First-principles data

With DFT-PBEsol, we obtain for orthorhombic LiY2O3H [Immm, #71] (remark: without LO-TO splitting) a highest Γ-point phonon frequency of 1634 cm-1.
Calculations on orthorhombic Ca2C3 [Pnnm, #58] with vdW-DF-cx (remark: doubtful: it includes the strain energy of another functional's geometry) yield a ΔEf of -0.1 eV/atom.
With DFT-r2SCAN, we obtain for MgCd2HgSe4 [I-42m] (-2.4% biaxial strain in the (001) plane) (remark: without LO-TO splitting) a highest Γ-point phonon frequency of 296 cm-1.
With mBEEF, we obtain for tetragonal LaOsSi3 [I4mm, #107] a ΔEf of -0.6 eV/atom.
Calculations on tetragonal Cd5SeTe4 [I-4m2, #119] with DFT-PBEsol yield an average volume per atom of 33 Å³/atom.
With MACE-MPA-0+D3(BJ) (machine-learned potential), we obtain for rhombohedral Co4P4SeS3 [R3, #146] (+2.4% (10-10) biaxial strain) an average volume per atom of 14 Å³/atom.
Calculations on tetragonal Au3InSb2 [I4/mmm, #139] with DFT (LDA) yield an average DOS within approximately ±0.2 eV of the Fermi level of 0.416 states/eV per atom.
Calculations on tetragonal CaLaPd [I4mm, #107] with DFT-PBEsol yield a bulk modulus B of 35 GPa.
Experiment gives unstrained CuAlO2 (R-3m) an electronic permittivity of 5.1 (single crystal, in the basal plane, fit to refractive-index dispersion from interference fringes). Calculations on 2H-CuAlO2 [P63/mmc] (-3.6% biaxial strain in the (11-20) plane) with PBEsol+D3(BJ) yield a relative permittivity εr (electronic contribution, averaged over directions) of 5.705 and a long-wavelength index of refraction (isotropic average) of 2.388.
Calculations on orthorhombic FrAuSe [Cmcm, #63] with DFT-PBEsol yield an average volume per atom of 37 Å³/atom.
With optPBE-vdW, we obtain for orthorhombic RuIr2Zn6Pd3 [Cmmm, #65] an average DOS within approximately ±0.4 eV of the Fermi level of 0.589 states/eV per atom.
Calculations on tetragonal YPd5Ge [P4/mmm, #123] with DFT-PBEsol yield an average volume per atom of 16 Å³/atom.
Experimentally, Ir (Fm-3m) has a resistivity of 4.71 μΩ cm (wrought metal). Experimentally, Ir (fcc, Fm-3m) has a resistivity of 4.9 μΩ cm (298 K) and an electron–phonon coupling constant of 0.35. Calculations on Ir [R-3m] with DFT-PBEsol yield an e-ph resistivity at room temperature (I ∥ ab) of 8.153 μΩ-cm, a 300 K lattice-scattering resistivity along c of 10.25 μΩ-cm, a λe-ph of 0.512 and an electron MFP at room temperature of 5.826 nm.
With evGW0@r2SCAN, we obtain for B8P3As4Sb [Pm] a calculated lowest direct bandgap of 1.538 eV.
With MACE-MPA-0 (machine-learned potential), we obtain for Cs2KAuF6 [Fm-3m] an average volume per atom of 21 Å³/atom.
With PET-OMat-S+D3(BJ) (machine-learned potential), we obtain for zinc-blende beryllium selenide [F-43m, #216] an average κL at room temperature of 127.0 W/(m·K) and a lattice thermal conductivity (κxx + κyy + κzz)/3 at room temperature with one isotope per element of 325.4 W/(m·K).